First-principles data

We ran hybrid DFT (HSE06) on a neutral As-on-P antisite (site 2 of 2) in orthorhombic In3PAsSb (No. 25) (calculated in a cell of 24 atoms) and found that its computed largest eigenvalue gap in the neighborhood of the Fermi level is 0.320 eV and its computed HOMO-LUMO energy gap ΔEHL is 0.320 eV. We ran r²SCAN+D3(BJ)-ATM on a neutral O vacancy (next to 1 Hf and 1 Zr) in Ba3Hf2ZrO9 (P-3m1) (45-atom cell) and found that its computed largest eigenvalue gap in the neighborhood of the Fermi level is 3.159 eV and its computed HOMO-LUMO energy gap ΔEHL is 0.782 eV. When Pb substituting for Bi in Cs2LiBiCl6 (Fm-3m) (1 in 4) is calculated with DFT (PBEsol), the computed largest eigenvalue gap in the neighborhood of the Fermi level is 2.834 eV and the computed HOMO-LUMO energy gap ΔEHL is 0.000 eV. We ran HISS on tetragonal VMoO5 (No. 85) (remark: doubtful) and found that its computed largest eigenvalue gap in the neighborhood of the Fermi level is 3.655 eV. In experiments on VMoO5 (P4/n), the optical gap is 0.9 eV (direct allowed plot, lower of two edges, photoacoustic spectroscopy). We ran BLYP on Bi on the Zn site in orthorhombic Mg2ZnS2Se (No. 36) (1 out of 8) and found that its computed largest eigenvalue gap in the neighborhood of the Fermi level is 1.688 eV and its computed HOMO-LUMO energy gap ΔEHL is 0.334 eV. We ran DFT (PBEsol) on Se on the Si site (site 1 of 2) in orthorhombic B3Si (No. 74) (1 out of 16) and found that its computed largest eigenvalue gap in the neighborhood of the Fermi level is 0.985 eV and its computed HOMO-LUMO energy gap ΔEHL is 0.985 eV. Experimentally, undoped B3Si (Imma) has a band gap of 2.0 eV (diffuse reflectance). When a neutral Bi vacancy defect in hexagonal K2NaBi (No. 194) (calculated in a cell of 32 atoms) is calculated with mBEEF, the computed largest eigenvalue gap in the neighborhood of the Fermi level is 0.276 eV and the computed HOMO-LUMO energy gap ΔEHL is 0.000 eV. We ran hybrid DFT (HSE06) on Ge substituting for As in Ga3AlP2As2 (Amm2) (1 in 8) and found that its computed largest eigenvalue gap in the neighborhood of the Fermi level is 1.333 eV and its computed HOMO-LUMO energy gap ΔEHL is 0.000 eV. We ran PBE0 on trigonal SrMoF6 (No. 149) and found that its computed largest eigenvalue gap in the neighborhood of the Fermi level is 4.067 eV, its computed HOMO-LUMO energy gap ΔEHL is 3.089 eV and its highest spin magnetic moment among all atomic sites is 1.298 μ_B. We ran hybrid DFT (HSE06) on a neutral Cl-on-Br antisite in orthorhombic BaClBr (No. 62) (calculated in a cell of 24 atoms) and found that its computed largest eigenvalue gap in the neighborhood of the Fermi level is 6.197 eV and its computed HOMO-LUMO energy gap ΔEHL is 6.197 eV. When triclinic KZnB3O6 (No. 2) is calculated with hybrid DFT (HSE06), the computed largest eigenvalue gap in the neighborhood of the Fermi level is 6.282 eV and the computed HOMO-LUMO energy gap ΔEHL is 6.282 eV. When BaSi2 (Pnma) is calculated with M06-SX, the computed largest eigenvalue gap in the neighborhood of the Fermi level is 1.303 eV and the computed HOMO-LUMO energy gap ΔEHL is 1.303 eV. In the lab, it shows a band gap of 1.3 eV. When a neutral Zn vacancy defect (site 4 of 6) in trigonal Zn3SSe2 (No. 156) (calculated in a cell of 36 atoms) is calculated with DD-PBE0 (remark: doubtful: the k-mesh, or the interpolation on it, may be too coarse), the computed largest eigenvalue gap in the neighborhood of the Fermi level is 2.225 eV, the total spin magnetic moment of the cell is 0.500 μ_B and the highest spin magnetic moment among all atomic sites is 0.061 μ_B. When a neutral As-on-Ga antisite (site 3 of 4) in rhombohedral Ga4Al3P4As3 (No. 160) (calculated in a cell of 42 atoms) is calculated with HISS, the computed largest eigenvalue gap in the neighborhood of the Fermi level is 0.789 eV and the computed HOMO-LUMO energy gap ΔEHL is 0.789 eV. We ran PBEsol0 on orthorhombic VSe (No. 63) and found that its computed largest eigenvalue gap in the neighborhood of the Fermi level is 3.020 eV, its computed HOMO-LUMO energy gap ΔEHL is 3.020 eV and its highest spin magnetic moment among all atomic sites is 2.593 μ_B. When Hf on the Zn site in LiNbO3-type ZnTiO3 (1 out of 8) is calculated with hybrid DFT (HSE06), the computed largest eigenvalue gap in the neighborhood of the Fermi level is 3.453 eV, the computed HOMO-LUMO energy gap ΔEHL is 0.000 eV, the total spin magnetic moment of the cell is 2 μ_B and the highest spin magnetic moment among all atomic sites is 0.441 μ_B. When undoped ZnTiO3 (R-3) is measured, the band gap is 3.1 eV.